Crystal & Space group & Case & Theory & Remark & Result & experiment \\
\hline
Al$_{3}$GaN$_{4}$ & Pm & +1.2% uniaxial strain along [100] & HSE06@PBE & - & calculated bandgap 4.78 eV & Al0.75Ga0.25N (alloy, wurtzite, P63mc): band gap 5.25 eV (film, 300 K, deep-UV photoluminescence) \\
VFeP2S6 & C2 & at 4 GPa & rVV10 & - & cell volume per atom 17.9 Å3/atom & - \\
body-centered cubic Nb & - & - & MACE-MPA-0 (machine-learned potential) & - & cell volume per atom 18.2 Å3/atom & volume 17.98 Å³/atom (diffraction) \\
GaAlNSb & P3m1 & - & DFT (PBE) & - & cell volume per atom 19.6 Å3/atom & - \\
InBiSe$_{2}$Te & - & two-dimensional structure, -0.5% biaxial strain in its plane & DFT (PBEsol) & doubtful & ionization potential 5.68 eV & - \\
ScCsTl$_{2}$F$_{6}$ & I4/m & at 2 GPa & DFT (r2SCAN) & - & lattice parameter along the a axis 6.327 angstrom; lattice parameter c 9.590 angstrom; ρ 6.060 g cm⁻³; mean NN distance 2.241 angstrom; smallest first-neighbour distance of fluorine 2.010 angstrom; longest F bond length in the first coordination shell 2.023 angstrom & - \\
WMoS2Te2 & P3m1 & +1.6% uniaxial strain along [1-100] & HSE06@PBE & - & calculated bandgap 0.62 eV & - \\
In4P3As & Pmm2 & - & DFT (LDA) & - & lattice parameter along the a axis 4.163 angstrom; cell parameter along the b axis 8.328 angstrom; lattice parameter c 5.872 angstrom; ρ 5.115 g cm⁻³; mean NN distance 2.536 angstrom & - \\
wurtzite GaAs & P63mc & +3.6% uniaxial strain along [0001], other dimensions held & DFT (PBEsol) & - & E(ε) − E(0) 12.77 meV atom⁻¹; uniaxial stress (+ tensile, − compressive) 4.986 GPa & - \\
YLuTa2O8 & C2 & +2.4% biaxial strain in the (001) plane, other dimensions held & MACE-MPA-0 (machine-learned potential) & - & E(ε) − E(0) 13.82 meV atom⁻¹; direction-averaged in-plane stress σ$_{ip}$ (positive for tension) 6.821 GPa & - \\
L10 AuCu & P4/mmm & - & DFT (PBE) & - & C13 127.2 GPa; C33 155.0 GPa; C44 54.51 GPa; directionally averaged bare plasma frequency 8.054 eV; in-plane Drude plasma frequency 8.008 eV; Drude plasma frequency for light polarized along c 8.147 eV & - \\
Al$_{3}$Ga$_{2}$As$_{5}$ & R3m & - & DFT (PBE) & - & cell volume per atom 23.6 Å3/atom & - \\
C15 Zn$_{2}$Zr & - & - & DFT (r2SCAN) & - & DOS within ~0.2 eV of E$_{F}$ 1.190 states/eV per atom & - \\
BaCO3 & R3m & - & MACE-MPA-0 (machine-learned potential) & - & cell volume per atom 16.1 Å3/atom & BaCO3 (Pnma): volume 15.19 Å³/atom (diffraction) \\
w-InN & - & +1.2% biaxial strain in the (0001) plane & DFT (PBEsol) & - & minimum optical phonon frequency ω$_{min}$ at the Γ point (imaginary modes negative) 77.71 cm-1 & - \\
SnP$_{3}$ & R-3m & +1.5% uniaxial strain along [0001] & DFT (PBE) & without LO-TO splitting & highest phonon wavenumber at q = 0 (without LO–TO splitting) 393 cm-1 & - \\
AlGa$_{5}$As$_{6}$ & R3 & - & PET-OMat-S (machine-learned potential) & without LO-TO splitting & highest phonon wavenumber at q = 0 (without LO–TO splitting) 337 cm-1 & - \\
AlScO$_{3}$ & R3c & - & DFT (LDA) & doubtful & conduction-band effective mass 2.69 mₑ & - \\
MnBaSb$_{2}$ & I4/mmm & +3.6% shear strain between [110] and [001] & SevenNet-l3i5 (machine-learned potential) & not the ground state & E(ε) − E(0) 2.060 meV atom⁻¹; σ$_{shear}$ 0.592 GPa & - \\
Sb$_{6}$C$_{5}$Se$_{5}$ & Cm & - & HSEsol & - & calculated bandgap 0.00 eV & - \\
Pt$_{2}$Co$_{2}$GeSi$_{3}$ & Pm & - & PET-OMat-S (machine-learned potential) & - & G$_{VRH}$ 74.38 GPa; isotropic Young's modulus in the Voigt–Reuss–Hill (VRH) scheme 194.9 GPa; Poisson's ratio from the Hill-averaged bulk and shear moduli 0.310; isotropic aggregate V$_{P}$ 5.211 km s⁻¹; aggregate shear-wave velocity V$_{S}$ 2.732 km s⁻¹; Θ$_{D}$ (elastic) 378.8 K & - \\
AgYSe2 & P3m1 & - & DFT (PBE) & doubtful & direction-averaged optical dielectric constant 7.550 & - \\
ZnMgO$_{2}$ & R3m & -2% biaxial strain in the (10-10) plane & rigid-ion Morse (force field) & - & E(ε) − E(0) 4.779 meV atom⁻¹; direction-averaged in-plane stress σ$_{ip}$ (positive for tension) -3.203 GPa & - \\
portlandite (CaH$_{2}$O$_{2}$) & - & +1.5% biaxial strain in the (0001) plane, other dimensions held & rSCAN & - & conduction-band effective mass 0.49 mₑ & - \\